Simulation summary

Within MEAM (force field), Fe₂Co₃Ni₃ (No. 47) (+1.2% [100] uniaxial strain) is found to have a volume per atom of 11.3 Å³/atom.
Within DFT-PBE, TiIr₂NbO₈ (No. 65) is found to have a volume per atom of 11.2 Å³/atom.
InScO3 (C2/m) was studied in MACE-MPA-0 (machine-learned potential), where its volume per atom equals 13.0 Å³/atom.
ordered Ge₀.₇Si₀.₃ (No. 160) was studied in DFT-PBEsol, where its volume per atom equals 22.0 Å³/atom.
Within MACE-MPA-0+D3(BJ) (machine-learned potential), Ga₃AsSb₂ (No. 119) (+1.2% [001] uniaxial strain) is found to have a volume per atom of 26.8 Å³/atom.
Within SevenNet-0+D3(BJ) (machine-learned potential), HfZrS4 (P2/m) (+1% biaxial strain in the (100) plane) is found to have a volume per atom of 21.9 Å³/atom.
ordered Zr₀.₅Ti₀.₅Si (No. 26) (+1% [100] uniaxial strain) was studied in DFT (LDA), where its volume per atom equals 15.8 Å³/atom.
Within r²SCAN+rVV10, AlB2-type VB2 (P6/mmm) is found to have a volume per atom of 7.8 Å³/atom. When it is measured, the volume is 7.93 Å³/atom (295 K, diffraction).
Cu₂Ti₃TeP₆O₂₄ (No. 146) (+3% equibiaxial strain in (0001)) was studied in DFT-PBEsol, where its volume per atom equals 13.0 Å³/atom.
Within DFT-PBEsol, Ca3PSb (Pmm2) is found to have a volume per atom of 33.7 Å³/atom.
Within DFT-PBEsol, Ti₃MoAl₈ (No. 38) (+1.5% [100] uniaxial strain) is found to have a volume per atom of 15.5 Å³/atom.
ordered Cd₀.₅Zn₀.₅S (No. 156) (P3m1 ordered phase, 25% dissimilar pairs) was studied in DFT (LDA), where its volume per atom equals 21.6 Å³/atom.
Within DFT-PBE, W2HfSi6 (C2/m) is found to have a volume per atom of 14.6 Å³/atom.
Within DFT-PBEsol, ordered YTa₀.₅Nb₀.₅O₄ (No. 5) (+2% equibiaxial strain in (001)) is found to have a volume per atom of 12.3 Å³/atom.
Within PET-OMAD-S (machine-learned potential), InBPAs (No. 156) (+0.8% equibiaxial strain in (101̄0)) is found to have a volume per atom of 19.3 Å³/atom.
rhombohedral BaTiO3 (R3m) (+1.6% uniaxial strain along [0001]) was studied in DFT-PBEsol, where its volume per atom equals 13.0 Å³/atom. Experiment gives unstrained BaTiO3 (R3m) a volume of 12.84 Å³/atom (diffraction).
Within MACE-MPA-0 (machine-learned potential), L12 LaSn₃ (No. 221) is found to have a volume per atom of 27.7 Å³/atom. In experiments on it, the volume is 27.34 Å³/atom (diffraction).
Within DFT-PBE, ordered GaP₀.₂As₀.₈ (No. 82) (-0.75% equibiaxial strain in (001)) is found to have a volume per atom of 22.9 Å³/atom.
Within CHGNet 0.3.0 (machine-learned potential), Nb₄AlSiC₂ (No. 6) (under an applied pressure of 20 GPa) is found to have a volume per atom of 13.0 Å³/atom.
La₂Ag₄SnGa (No. 166) was studied in PET-MAD-S 1.6 (machine-learned potential), where its volume per atom equals 22.5 Å³/atom.
Within PBE+U, NaFeW₂O₈ (No. 13) is found to have a volume per atom of 12.3 Å³/atom.
Within LAK, SnSi₂ (No. 164) is found to have a volume per atom of 25.1 Å³/atom.
Within PBE+D3, Cs4SnPI3 (P-6m2) is found to have a volume per atom of 59.0 Å³/atom.
Ag₃Bi₂SbS₆ (No. 164) was studied in DFT-r2SCAN, where its volume per atom equals 21.9 Å³/atom.